DFT results

At the WC level, tetragonal LiBGeO<sub>4</sub> (I-4) (remark: doubtful) shows a hole mass (harmonic mean over directions) of 3.911 m_e.

At the WC level, NaCl-type ZnSe shows a density of states within about 0.2 eV of the Fermi level of 0.292 states/eV per atom and a mean Fermi velocity of 5.061 10⁵ m/s.

According to DFT-PBEsol, cubic Ba<sub>4</sub>S<sub>3</sub>O (Pm-3m) has a bulk modulus of 50 GPa.

According to PET-OMAD-S (machine-learned potential), cubic Zr<sub>3</sub>Hf (Pm-3m) (remark: without LO-TO splitting) has a highest zone-center phonon of 145 cm-1.

According to DFT-r2SCAN, TiCu2Al (Fm-3m) has a density of states within about 0.2 eV of the Fermi level of 0.406 states/eV per atom and a mean Fermi velocity of 5.211 10⁵ m/s.

At the DFT-r2SCAN level, trigonal MoVC (P3m1) (in the TaVC lattice) shows a resistivity times mean free path, ρλ (mean over directions) of 9.697 10⁻¹⁶ Ω m², a resistivity times mean free path, ρλ (in the basal plane) of 10.62 10⁻¹⁶ Ω m², a resistivity times mean free path, ρλ (along c) of 8.266 10⁻¹⁶ Ω m², a Poisson's ratio (Hill average) of 0.219, a longitudinal speed of sound in a polycrystal of 7.070 km/s and a transverse speed of sound in a polycrystal of 4.242 km/s.

At the AM05 level, half-Heusler TiCoSb (F-43m) (at 4 GPa) shows a calculated band gap of 1.2 eV.

At the r2SCAN+rVV10 level, AuCu3-type YIn<sub>3</sub> (Pm-3m) (remark: doubtful: it includes the strain energy of another functional's geometry) shows a formation energy of -0.6 eV/atom.

Experiment gives RuS2 (Pa-3) a thermal conductivity of 20 W/(m K) (polycrystal, 300 K). According to PET-OMat-S (machine-learned potential), pyrite-type RuS2 (Pa-3) has a mean lattice thermal conductivity at 300 K of 29.48 W/(m K) and a mean lattice thermal conductivity at 300 K with a single isotope of each element of 31.86 W/(m K).

At the RPBE+SOC level, cubic MgAl (Fd-3m) (in the LiAl lattice) shows a density of states within about 0.2 eV of the Fermi level of 0.407 states/eV per atom.

In the lab, TiAl3 (I4/mmm) shows a resistivity of 20 μΩ cm (film, approximate value). At the DFT-PBEsol level, D022 TiAl<sub>3</sub> (I4/mmm) (uniaxially strained by +1% along [110]) shows a resistivity at 300 K of 11 μΩ cm.

At the PET-OMAD-S+D3(BJ) (machine-learned potential) level, cubic KTaO<sub>3</sub> (Pm-3m) (+1% isotropic strain within the (001) plane) shows an energy relative to the unstrained cell of 3.777 meV/atom and a mean in-plane stress, positive in tension of 4.735 GPa.

Measurements on BeSe (F-43m) find a band gap of 4.0 eV. According to DFT-PBE, zinc-blende BeSe (F-43m) has a calculated band gap of 3.8 eV.

According to DFT-PBEsol, tetragonal TiSiC<sub>2</sub> (P-4m2) has a volume of 12 Å³/atom.

As measured, ZnO (P63mc) has a volume of 11.90 Å³/atom (298 K, diffraction). According to DFT-PBEsol, B3 ZnO has a volume of 12 Å³/atom.

Experimentally, Li2AuIn (F-43m) has a volume of 16.90 Å³/atom (diffraction). According to DFT (LDA), Li2AuIn (F-43m) has a volume of 16 Å³/atom.

At the PET-OMAD-S (machine-learned potential) level, monoclinic YTaS<sub>4</sub> (P2/c) (remark: without LO-TO splitting) shows a highest zone-center phonon of 428 cm-1.

According to DFT-r2SCAN, hexagonal TiWRuC (P6<sub>3</sub>mc) has a formation energy of -0.4 eV/atom.

At the DFT (LDA) level, tetragonal Ga<sub>2</sub>AlP<sub>2</sub>As (I-4m2) shows a calculated smallest direct gap of 1.307 eV.

According to DFT-PBEsol, KBiS2 (R-3m) (remark: without LO-TO splitting) has a highest zone-center phonon of 251 cm-1.

At the GW (G0W0 from PBE) level, half-Heusler ZrCoAs shows a calculated band gap of 1.4 eV.

When unstrained GaAs (F-43m) is measured, the band gap is 1.4 eV (300 K). According to GW (G0W0 from PBE), zinc-blende GaAs (F-43m) (+2.4% [110] uniaxial strain, lateral dimensions fixed) has a calculated smallest direct gap of 1.020 eV.

According to AM05, AgSn3 (P-3m1) (remark: without LO-TO splitting) has a highest zone-center phonon of 134 cm-1.

According to DFT-PBEsol, tetragonal HfTaC<sub>2</sub> (P4/mmm) (superlattice period 1 + 1) has a formation energy of -0.9 eV/atom.